First-principles data

SrLiNaGeO4 (I-4, no. 82)
functional: DFT-HSE06
ΔHf: -2.20 eV per atom

Os2ZnBa3O9 (P-3m1, no. 164)
functional: DFT-r2SCAN
ΔHf: -2.14 eV per atom

YSr2N2 (R-3m, no. 166)
functional: r2SCAN+rVV10
ΔHf: -1.19 eV per atom

CdSnBi2 (I-42d)
functional: r2SCAN+rVV10
ΔHf: 0.08 eV per atom

BiSr5P2F (I4/mcm, no. 140)
functional: DFT-r2SCAN
ΔHf: -1.81 eV per atom

TiHfO4 (Cmmm, no. 65)
functional: DFT-r2SCAN
ΔHf: -3.50 eV per atom
experiment: TiHfO4 (orthorhombic alpha-PbO2 type, disordered, Pbcn): formation enthalpy = -2034 kJ/mol (powder, 298 K, oxide-melt solution calorimetry with tabulated oxide enthalpies)

Tl2GeO3 (P-1, no. 2)
functional: DFT-HSE06
ΔHf: -1.21 eV per atom

Ir16TiY7O48 (P31m, no. 157)
functional: DFT-r2SCAN
ΔHf: -1.63 eV per atom

Mg2CdN2 (R-3m)
functional: r2SCAN+rVV10
ΔHf: -0.52 eV per atom

Mg17Zn5Ga2Se24 (Pm)
functional: HSEsol
ΔHf: -1.18 eV per atom

Zr2SeS3 (Imm2)
functional: r2SCAN+rVV10
ΔHf: -1.73 eV per atom

PaBaN2 (Fd-3m, no. 227)
functional: r2SCAN+rVV10
ΔHf: -1.52 eV per atom

ZrNb4O8 (P-6m2)
functional: DFT-r2SCAN
ΔHf: -2.80 eV per atom

V4Bi2BaO16 (P-3, no. 147)
functional: r2SCAN+rVV10
ΔHf: -2.09 eV per atom

La3BiTe3 (P213)
functional: r2SCAN+rVV10
ΔHf: -1.74 eV per atom

SrGe2B2O8 (Pnma, no. 62)
functional: DFT-r2SCAN
ΔHf: -2.42 eV per atom